MoO₃·2H₂O [Cm] | r2SCAN | atomic volume 11 Å³ per atom
ZrV2O7 [R-3m] | r2SCAN | atomic volume 20 Å³ per atom
InP3 [R-3m] | r2SCAN | atomic volume 20 Å³ per atom; vs experiment: volume = 19.79 Å³/atom (diffraction)
Li2SnF4 [C2/m] | r2SCAN+rVV10 | atomic volume 12 Å³ per atom